SCAN run on MoReS4 (space group P-3m1) finished: theoretical bandgap energy = 0.0 eV
DFT-PBEsol run on cesium hexaiodoplatinate(IV) (Cs2PtI6) (space group Fm-3m, #225), cell parameters taken from Rb2PtI6 (remark: doubtful: the gap is so narrow that the bands may be inverted) finished: directional harmonic mean hole mass ⟨1/m_h*⟩⁻¹ = 0.700 m_e
DFT-PBE run on sphalerite (zinc monosulfide), under an applied pressure of 6 GPa finished: theoretical bandgap energy = 2.3 eV [observed: ZnS (sphalerite, F-43m) at ambient pressure: band gap 3.6 eV]
DFT-PBE run on PbSi5Ge6 (space group P3m1), +2% uniaxial strain along [0001] finished: density of states N(E) averaged over approximately E_F ± 0.4 eV = 0.143 states/eV per atom, strain-induced change in total energy = 2.803 meV per atom, uniaxial stress (tension positive) = 2.071 GPa
PET-OMAD-S (machine-learned potential) run on NiAs-type MoN (space group P63/mmc) finished: lowest zone-centre optic mode frequency (negative when imaginary) = 175.4 cm-1
DFT-PBE run on Hg8S3Se3Te2 (space group P3m1, #156) finished: average volume per atom = 31 A^3/atom
DFT-PBEsol run on Ge3N8Si3 (space group P-6, #174), (0001) in-plane biaxial strain of -3%, no out-of-plane cell relaxation (remark: doubtful) finished: minimum distance from Ge to its nearest neighbors = 1.795 angstrom, longest Ge bond length in the first coordination shell = 1.825 angstrom
PET-OMat-S (machine-learned potential) run on Cd4S3Se (space group Amm2, #38), +3% axial strain along [010] at fixed cross-section finished: strain-induced change in total energy = 5.805 meV per atom, uniaxial stress (tension positive) = 2.248 GPa
MACE-MPA-0 (machine-learned potential) run on Fe2NiPt (space group P4mm, #99) finished: second-order elastic constant C44 = 114.2 GPa
DFT-PBE run on AgTi3 (space group Pm-3m, #221), -1% equibiaxial strain in (001) finished: density of states N(E) averaged over approximately E_F ± 0.2 eV = 1.698 states/eV per atom, mean Fermi speed = 1.641 10⁵ m/s, spin polarization near E_F = -13.68 %, maximum site-projected spin moment = 0.222 μB, strain-induced change in total energy = 1.384 meV per atom, average in-plane stress (tensile positive) = -1.183 GPa
vdW-DF run on γ-MgH2 (space group Pbcn), started as Pbcn finished: theoretical lowest direct band-gap energy E_dir = 4.418 eV
DFT-r2SCAN run on beta-disilver telluride, +0.75% equibiaxial strain in (001) finished: density of states N(E) averaged over approximately E_F ± 0.4 eV = 0.134 states/eV per atom, strain-induced change in total energy = 0.588 meV per atom, average in-plane stress (tensile positive) = 0.546 GPa
revTPSS run on TaNbCo6 (space group Fm-3m) finished: ΔE_f = -0.2 eV atom⁻¹
DFT-PBEsol run on TiCrC2 (space group R-3m), +0.5% biaxial strain in the (0001) plane finished: a = 2.945 angstrom, unit-cell parameter c = 14.38 angstrom, mass density = 5.714 g cm⁻³, average nearest-neighbour interatomic distance = 2.062 angstrom, minimum distance from Ti to its nearest neighbors = 2.118 angstrom, longest Ti bond length in the first coordination shell = 2.118 angstrom
GW (G0W0 from PBE) run on zinc-blende aluminum monophosphide finished: theoretical bandgap energy = 2.4 eV [observed: band gap 2.45 eV (300 K, indirect absorption edge)]
DFT-PBE run on Ag3Co3Fe2 (space group P4mm, #99), +1.5% axial strain along [001] at fixed cross-section (remark: doubtful) finished: spin polarization near E_F = -51.31 %
PET-MAD-S 1.6 (machine-learned potential) run on CoWP (space group Pnma), at 3 GPa finished: average volume per atom = 12 A^3/atom
DFT-PBE run on copper silver sulfide (AgCuS) (space group Cmcm, #63), +3% equibiaxial strain in (001) finished: average volume per atom = 20 A^3/atom [observed: unstrained AgCuS (Cmcm): volume 18.00 Å³/atom (diffraction)]
MACE-MPA-0 (machine-learned potential) run on GeO8SiZr2 (space group Cmm2, #35) finished: average volume per atom = 11 A^3/atom
DFT-PBE run on CdSSeZn (space group Pmm2, #25), +1.6% axial strain along [001] at fixed cross-section (remark: doubtful) finished: orientationally averaged electronic relative permittivity ε_r,∞ = 7.049, long-wavelength index of refraction (isotropic average) = 2.655
MACE-MPA-0 (machine-learned potential) run on Ge2InN (space group P6_3/mmc, #194) finished: lowest zone-centre optic mode frequency (negative when imaginary) = -228.5 cm-1
DFT (LDA) run on 1T-platinum disulphide, -3.6% equibiaxial strain in (0001) (remark: doubtful: it relaxed to a cell whose proportions differ from the given one's by over 8%) finished: theoretical lowest direct band-gap energy E_dir = 0.587 eV
MS2 run on In6SSe5, 2D sheet, in-plane strain: -1%, biaxial finished: ionisation energy = 6.2 eV
PBE+D3(BJ) run on SSeW (space group P-6m2, #187), -2.4% equibiaxial strain in (0001) finished: a = 3.136 angstrom, unit-cell parameter c = 25.14 angstrom, mass density = 9.151 g cm⁻³, average nearest-neighbour interatomic distance = 2.448 angstrom, minimum distance from W to its nearest neighbors = 2.397 angstrom, longest W bond length in the first coordination shell = 2.518 angstrom